LuGe2TaO8 (I-4, tetragonal), keeping the ScGe2TaO8 lattice; B3LYP; calculated lowest direct band-gap energy E_dir: 5.610 eV
Al4NAs2Bi (I-4, tetragonal); DFT-HSE06; calculated lowest direct band-gap energy E_dir: 0.486 eV
ZrGeO4 (Cmmm); SG4; calculated lowest direct band-gap energy E_dir: 1.377 eV
wurtzite CdTe (P63mc); HISS; calculated lowest direct band-gap energy E_dir: 1.949 eV [expt.: CdTe (P63mc): band gap 1.47 eV (film, UV-Vis absorption)]